DFT results

HSEsol run on Mg2SO4 (P2/c, no. 13) finished: calculated bandgap = 1.3 eV
MS1 run on Sn2GeSe3 (C2/c, no. 15) (remark: doubtful: it includes the strain energy of another functional's geometry) finished: ΔEf = -0.3 eV atom⁻¹
PET-OMat-S (machine-learned potential) run on InAsS2 (C2/m, no. 12) finished: ΔEf = -0.3 eV atom⁻¹
r²SCAN run on CoCu4Al7 (Cmm2, no. 35), under an applied pressure of 16 GPa finished: average volume per atom = 12 Å³ per atom
SCAN+rVV10 run on HfTi2B4 (Immm) finished: average volume per atom = 10 Å³ per atom
PET-OMat-S (machine-learned potential) run on W5Ag3 (Cmm2, no. 35) finished: ΔEf = 0.3 eV atom⁻¹
PET-OMAD-S (machine-learned potential) run on Pt2CuZn (Fm-3m) finished: bulk modulus B = 192 GPa
PBEsol run on ZnPd2In (P6_3/mmc, no. 194) finished: average volume per atom = 17 Å³ per atom
PBEsol run on LiAgIn2Se4 (I-4, no. 82), +2% biaxial strain in (100), no Poisson relaxation finished: me* = 0.10 m_0
vdW-DF-cx run on Ga4AlAs3Sb2 (Imm2, no. 44), +0.75% (100) biaxial strain (remark: doubtful: the gap is so narrow that the bands may be crossed or inverted) finished: calculated bandgap = 0.1 eV
HSE06 run on Cu2MoO4 (Fd-3m, no. 227) finished: calculated bandgap = 2.5 eV
r²SCAN run on Sc4Sn3Ge (Pmm2, no. 25) finished: average volume per atom = 23 Å³ per atom
HSE06 run on Nb2Pd2GeSi (Pmc2_1, no. 26) finished: density of electronic states g(E) within roughly 0.4 eV on either side of the Fermi level = 0.423 states/eV per atom
TASK run on RbAlS2 (Ama2, no. 40) finished: photon energy at which the absorption coefficient reaches 10 μm⁻¹ = 6.617 eV, R at 589 nm = 6.775 %, RI at 589 nm = 1.704, extinction coefficient k at 589 nm = 0.000, RI at 193 nm = 2.229, extinction coefficient k at 193 nm = 0.123
r²SCAN run on Lu3IrCo2 (P-3m1), on the lattice of Sc3IrCo2 finished: magnetic moment per atom = 0.1 μB per atom
r²SCAN run on Pd6S (R-3m, no. 166) finished: density = 10.62 g/cc, average nearest-neighbor distance ⟨dNN⟩ = 2.569 Å, unit-cell edge length a = 4.407 Å, lattice parameter c = 18.71 Å, ⟨d⟩ from the S site to its 8 NNs = 2.636 Å
rev-vdW-DF2 run on Sc3SbSe2Te4 (Pm, no. 6) finished: average volume per atom = 28 Å³ per atom
PET-OMat-S (machine-learned potential) run on manganese distannide (P4/mmm, no. 123) (remark: not the ground state) finished: VRH shear modulus G = 14.86 GPa, polycrystalline Young's modulus (Hill) = 38.20 GPa, elastic stiffness coefficient c11 = 69.48 GPa, elastic stiffness coefficient c12 = 33.08 GPa, elastic stiffness coefficient c13 = 13.75 GPa, elastic stiffness coefficient c33 = 33.39 GPa
LDA run on ZrMnGe (P-62m, no. 189), spin-parallel state (remark: doubtful: it relaxed to a cell whose proportions differ from the given one's by over 8%) finished: magnetic moment per atom = 0.0 μB per atom
r²SCAN+D3(BJ) run on 2H-niobium(IV) sulfide, initialized in the trigonal prismatic 2H configuration finished: average volume per atom = 20 Å³ per atom
HSE06 run on CaBi2SnO6 (P-6m2) finished: density = 7.178 g/cc, average nearest-neighbor distance ⟨dNN⟩ = 2.151 Å, unit-cell edge length a = 3.805 Å, lattice parameter c = 12.41 Å, ⟨d⟩ from the Sn site to its 5 NNs = 2.089 Å
r²SCAN run on VRuCoAl (P4mm, no. 99) finished: magnetic moment per atom = 0.3 μB per atom
PBEsol run on La4Ru4AlGa (C2, no. 5), +1.2% (100) biaxial strain finished: calculated bandgap = 0.0 eV
r²SCAN+SOC run on Ti5Ta (P-62m, no. 189), -1.2% strain applied along the [0001] axis finished: average volume per atom = 17 Å³ per atom
HSE06 run on HfZr2Pd4Ge2Si2 (Immm, no. 71) finished: calculated bandgap = 0.0 eV
r²SCAN run on Rh3IrAl4 (P4/mmm, no. 123) finished: average volume per atom = 13 Å³ per atom
HSE06 run on BeHgZn3Se5 (C2, no. 5), Imm2 ordering, 20% unlike pairs finished: calculated bandgap = 1.9 eV
EAM (force field) run on MoAu4 (I4/m, no. 87) finished: average volume per atom = 17 Å³ per atom
r²SCAN run on CdMg3S3Se (Amm2) finished: density = 3.103 g/cc, average nearest-neighbor distance ⟨dNN⟩ = 2.481 Å, unit-cell edge length a = 4.084 Å, cell length b = 8.196 Å, lattice parameter c = 11.52 Å, ⟨d⟩ from the Mg site to its 4 NNs = 2.482 Å
r²SCAN+rVV10 run on Be2Mg3Se2Te3 (R3m), +1% biaxial strain in the (0001) plane finished: calculated bandgap = 1.9 eV
HSE06 run on Ag2GeS3 (Cmc2_1, no. 36) finished: calculated bandgap = 1.8 eV; vs measured: band gap 2.04 eV (powder, UV-vis diffuse reflectance)
r²SCAN+D3(BJ) run on Ge2H8N2 (P21/c), at 2 GPa finished: average volume per atom = 9 Å³ per atom